Compound, Space group, System, Theory, Bulk modulus [GPa], measured
hexagonal InP, No. 194, -, GFN1-xTB (tight binding), 92, "InP (zincblende, F-43m): bulk modulus = 71.1 GPa (300 K, derived from measured elastic constants, ultrasonic wave velocity)"
tetragonal CoF2, No. 136, -, GGA-PBE, 103, "bulk modulus = 104 GPa (at room temperature, by x-ray diffraction under pressure)"
trigonal Nb3CS2, No. 164, -, MACE-MPA-0 (machine-learned potential), 167, -
rhombohedral PbSnSSe, No. 160, -, GGA-PBE, 41, -
1T-HfSe2, P-3m1, -, MACE-MPA-0+D3(BJ) (machine-learned potential), 31, -
tetragonal HfZn2Ga, No. 123, -, PET-OMat-S (machine-learned potential), 102, -
rhombohedral In2PCl, No. 166, -, PET-OMAD-S (machine-learned potential), 48, -
trigonal Al3NP2, No. 156, -, PET-OMat-S (machine-learned potential), 95, -
trigonal CaMg2Sb2, No. 164, in the CaMg2Bi2 lattice, GGA-PBEsol, 34, -
tetragonal Hg5Se2Te3, No. 119, -, PET-OMAD-S (machine-learned potential), 44, -
2H-WSe2, P63/mmc, -, optB88-vdW, 47, bulk modulus = 72 GPa
fcc Al, -, -, CHGNet 0.3.0 (machine-learned potential), 51, bulk modulus = 70 GPa